At the r2SCAN+rVV10 level, Mo2 Nb3 Ni3 Ru3 W1 [P-1] shows an energy of formation of -0.09 eV/atom.
At the PET-OMat-S (machine-learned potential) level, Ge1 Pd1 Pt1 [F-43m] shows an energy of formation of -0.43 eV/atom.
According to r2SCAN+D3(BJ)-ATM+SOC, Cu6MgAl [Fm-3m] has an energy of formation of -0.11 eV/atom.
According to PET-MAD-S 1.6 (machine-learned potential), Cd1 S4 Te1 Zn4 [R3m] has an energy of formation of -0.84 eV/atom.
According to GGA-PBEsol, Au1 Cd2 Ga1 Te4 [I-42m] has an energy of formation of -0.27 eV/atom.
According to PET-OMAD-S (machine-learned potential), Ir2 S4 Zn1 [Fd-3m] has an energy of formation of -0.55 eV/atom.
At the r2SCAN+SOC level, Mo1 Pt1 Zn1 [P4mm] shows an energy of formation of -0.21 eV/atom.
According to r²SCAN, Hg1 O1 Sb1 Se1 [C2] has an energy of formation of -0.62 eV/atom.
According to r²SCAN, ordered PtTa0.75Nb0.25 [I4/mmm] has an energy of formation of -0.69 eV/atom.
According to LDA, Zr2VC [P-6m2] (remark: doubtful: it includes the strain energy of another functional's geometry) has an energy of formation of -0.26 eV/atom.
According to r2SCAN+SOC, Nb2 Ta1 W3 [Cmm2] has an energy of formation of -0.02 eV/atom.
According to GGA-PBEsol, Cs2LaBiS4 [P2/m] has an energy of formation of -1.37 eV/atom.
At the r²SCAN level, In3 Li1 Sb2 Te2 [P-4m2] shows an energy of formation of -0.51 eV/atom.
According to r²SCAN, Hf1 In6 La2 Zn3 [C2/m] has an energy of formation of -0.34 eV/atom.
According to GGA-PBEsol, As4 Sc7 Zr1 [I-42m] has an energy of formation of -1.03 eV/atom.
According to BEEF-vdW, Sb4GaPAs4 [R3m] (remark: doubtful: it relaxed to a cell whose proportions differ from the given one's by over 8%) has an energy of formation of 0.04 eV/atom.
According to MACE-MPA-0 (machine-learned potential), YRu2GaSi [I4mm] has an energy of formation of -0.69 eV/atom.
At the RPA@r2SCAN level, Ni1 Te1 Zn1 [F-43m] shows an energy of formation of -0.25 eV/atom.
According to HSE06, Ge1 N4 Sc2 Zn1 [I-4] has an energy of formation of -0.95 eV/atom.
According to r2SCAN+D3(BJ), Cs2Te [Pnma] (remark: doubtful: it includes the strain energy of another functional's geometry) has an energy of formation of -1.26 eV/atom. When it is measured, the formation enthalpy is -363 kJ/mol, or -1.254 eV per atom (at 298.15 K, by solution calorimetry).
According to r2SCAN+D3(BJ), Bi2 Cl1 H2 I3 [P3m1] has an energy of formation of -0.37 eV/atom.
According to SCAN, Au1 Cd1 Ni1 Sr1 [R3m] (remark: doubtful: it includes the strain energy of another functional's geometry) has an energy of formation of -0.35 eV/atom.
At the GAM level, Ca2ZnO2ClBr [I4mm] shows an energy of formation of -1.91 eV/atom.
According to r²SCAN, Cu3 F2 Se1 [Immm] has an energy of formation of -0.84 eV/atom.
According to r2SCAN+SOC, Ge4 Hf1 Sb4 Zr3 [I4mm] has an energy of formation of -0.62 eV/atom.
According to TPSS, KLaZr2O6 [Imm2] (remark: doubtful: it includes the strain energy of another functional's geometry) has an energy of formation of -3.24 eV/atom.
At the rVV10 level, Pt4S3Se5 [P3m1] shows an energy of formation of -0.39 eV/atom.
At the r²SCAN level, Y3Sc2InN6 [P4/mmm] shows an energy of formation of -1.64 eV/atom.
According to rVV10, Ge3 Pt1 S4 Se2 Te2 [P1] has an energy of formation of -0.20 eV/atom.
According to GGA-PBEsol, In1 La1 Se2 [R3m] has an energy of formation of -1.28 eV/atom.
At the LDA level, Cu2 La1 Sn3 [P6/mmm] shows an energy of formation of -0.17 eV/atom.
According to WC, Al4 As3 In1 N2 [I-4m2] (remark: doubtful: it includes the strain energy of another functional's geometry) has an energy of formation of -0.50 eV/atom.